First-principles data

crystal	space group	case	experimental value	functional	remark	atomic volume [Å³ per atom]
monoclinic W$_2$As$_3$	C2/m, #12	-	-	PET-OMAD-S (machine-learned potential)	-	17.1
trigonal ordered Al$_{0.5}$In$_{0.5}$SiS$_3$	P312, #149	-	-	HSE06+D3	-	21.0
tetragonal Ni$_2$IrTiGe$_2$	P4mm, #99	-	-	DFT-r2SCAN	-	13.5
rhombohedral PdRh$_4$Si$_2$	R$\bar{3}$m, #166	-	-	DFT-r2SCAN	-	14.1
rhombohedral In$_2$LaNaI$_6$	R3, #146	-	-	vdW-DF-C09	doubtful: it relaxed to a cell whose proportions differ from the given one's by over 8%	40.8
cubic TlPdZrLi	P$\bar{4}$3m, #215	-	-	DFT-PBEsol	-	17.5
fluorite-type SnO2	Fm-3m	-	SnO2 (P42/mnm): volume = 11.91 Å³/atom (diffraction)	PBEsol+D3(BJ)	-	10.7
monoclinic TaAs$_2$	C2/m, #12	-	-	MS-B86bl	-	17.8
monoclinic BiAgCuF$_8$	Cm, #8	-0.75% [100] uniaxial strain	-	SevenNet-l3i5 (machine-learned potential)	-	15.4
monoclinic RuMnBr$_6$	C2/m, #12	-1.6% isotropic strain within the (010) plane	-	rev-vdW-DF2	-	25.6
monoclinic AlCdCu$_4$	C2/m, #12	-	-	DFT-PBEsol	-	13.1
hexagonal InNiY	P$\bar{6}$2m, #189	+2% isotropic strain within the (10$\bar{1}$0) plane	-	DFT-PBEsol	-	19.8
white tin (Sn)	-	-	volume = 27.06 Å³/atom (298 K, diffraction)	DFT-PBEsol	-	26.7
tetragonal Al$_3$Mn$_2$Ru	P4/mmm, #123	-	-	SevenNet-0 (machine-learned potential)	-	13.5
rhombohedral Al$_3$B$_4$N$_6$As	R3m, #160	-	-	TPSS	-	9.0
NaGaS2	I-42d	-	-	PET-OMat-S (machine-learned potential)	-	23.7
GaAlBi2	Pmm2	-3% biaxial strain in the (001) plane	-	DFT-r2SCAN	-	31.1
rhombohedral Al$_2$CoTi$_2$	R3m, #160	-	-	DFT-PBEsol	-	14.9
normal spinel SnMg$_2$O$_4$	Fd$\bar{3}$m, #227	-	-	rigid-ion Morse (force field)	-	11.6
Ga4BN4As	R3m	at 4 GPa	-	rev-vdW-DF2	-	12.1
Li3LuAs2	P-3m1	-	-	DFT-PBEsol	-	16.4
cubic Zn$_3$BeSe$_4$	P$\bar{4}$3m, #215	-1.5% [001] uniaxial strain	-	PET-MAD-S 1.6 (machine-learned potential)	-	21.1
hexagonal AlB$_2$	P6/mmm, #191	+3% [11$\bar{2}$0] uniaxial strain	-	DFT-PBEsol	-	8.7
monoclinic Ti$_3$Sc$_3$P$_2$As$_3$Sb	Cm, #8	-	-	DFT-PBEsol	-	18.3